Calculated properties

DFT (r2SCAN) gives K6Ba2Pt15 (space group R-3m) a volume of 20.9 A^3/atom.

DFT (r2SCAN) gives NaIr$_{2}$Si$_{2}$ (space group P4/mbm) a density ρ of 10.74 g/cm3, a signed distance to the hull of all other phases (positive above) of 157 meV/atom, a cohesive energy (E$_{coh}$) of 5.44 eV per atom and a D(E$_{F}$) of 0.22 per eV per atom.

DFT (r2SCAN) gives Hf2NbC2N (space group Immm) a net magnetization of 0.00 μB/atom.

DFT-PBEsol gives a (301)-oriented SrY$_{9}$Ga$_{2}$S$_{8}$ surface (space group P2/m) a surface energy σ of 0.71 J m-2.

DFT (r2SCAN) predicts that Ti$_{12}$SiO$_{4}$N$_{12}$ (space group I$\bar{4}$3m) (face: (1 0 0)) has a mean specific surface energy of the Wulff polyhedron of 1.11 J m-2, an equilibrium morphology flatness of 1, an elongation of the equilibrium morphology of 1 and a 5 nm particle formation energy of -1.996 eV per atom.

r2SCAN+rVV10 predicts that a neutral vacant tellurium site in Tm$_{5}$Te$_{8}$ (space group R$\bar{3}$m) (remark: 4f moments left out) has a change in total cell magnetization due to one vacancy of 0.00 μB.

DFT (r2SCAN) predicts that a (11$\bar{2}$4)-oriented SrZnSi surface (space group P6$_{3}$/mmc) has a workfunction of 3.40 eV.

r2SCANh gives Bi$_{2}$S$_{3}$ (space group R$\bar{3}$m) a formation energy from the elements of -0.38 eV per atom. In the lab, Bi2S3 (Pnma) shows a formation enthalpy of -143.1 kJ/mol (298 K, tabulated standard enthalpy of formation).

r2SCAN+rVV10 gives a (01$\bar{1}$2)-oriented Ra$_{6}$AgS$_{5}$ surface (space group P$\bar{3}$m1) a workfunction of 2.24 eV.

DFT (r2SCAN) predicts that Y$_{2}$Cu$_{8}$InSn (space group P$\bar{4}$m2) has an average vacancy-set energy of 0.14 eV.

DFT (r2SCAN) predicts that Mg2PdO4 (space group P4122) has a volume of 10.8 A^3/atom.

DFT (r2SCAN) gives a (100)-oriented CuZr$_{4}$Se$_{4}$S$_{4}$ surface (space group F$\bar{4}$3m) a workfunction of 4.61 eV.

DFT (r2SCAN) gives Mn5RhIr4Pd (space group P4/nmm) a net magnetization of 0.00 μB/atom.

r2SCAN+rVV10 predicts that RbTh$_{2}$P$_{3}$ (space group P$\bar{3}$m1) has a net magnetization of 0.00 μB/atom.

DFT (r2SCAN) gives a (001)-oriented Tl$_{2}$Mg$_{10}$Cd$_{4}$InAlSe$_{16}$ surface (space group Pm) a surface energy σ of 0.20 J m-2.

HSEsol gives BaIn$_{4}$O$_{7}$ (space group Cmcm) a formation energy from the elements of -1.81 eV per atom.

hybrid DFT (HSE06) predicts that Li$_{8}$Sr$_{3}$Ca$_{3}$Si$_{4}$N$_{12}$ (space group P2) has a calculated band gap of 3.36 eV.

DFT (r2SCAN) gives NaSr7Ge8O24 (space group Pm-3m) a net magnetization of 0.00 μB/atom.

DFT (r2SCAN) predicts that CoNi$_{2}$PtSi$_{8}$ (space group P4/mmm) has a net magnetization of 0.00 μB/atom.

DFT (r2SCAN) predicts that a (10$\bar{1}$4)-oriented TiW$_{3}$C$_{4}$ surface (space group R$\bar{3}$m) has a surface energy σ of 2.74 J m-2.

hybrid DFT (HSE06) predicts that LiIrGaAl (space group F-43m) has a calculated band gap of 0.00 eV.

DFT (r2SCAN) gives a (110)-oriented Tc$_{2}$Si surface (space group I4/mmm) a surface energy σ of 2.42 J m-2.

DFT (r2SCAN) gives a (101)-oriented Cu$_{6}$Al$_{19}$Se$_{32}$ surface (space group P$\bar{4}$2m) a surface energy σ of 0.51 J m-2.

r2SCAN+U gives K$_{3}$NaFeWO$_{8}$ (space group P3m1) a calculated band gap of 2.22 eV.